How well do first-principles methods describe FeHC5O4 (C2/m)?

Volume
- measured: 10.33 Å³/atom (293 K, diffraction)
- calculated, r²SCAN: 10.11 Å³/atom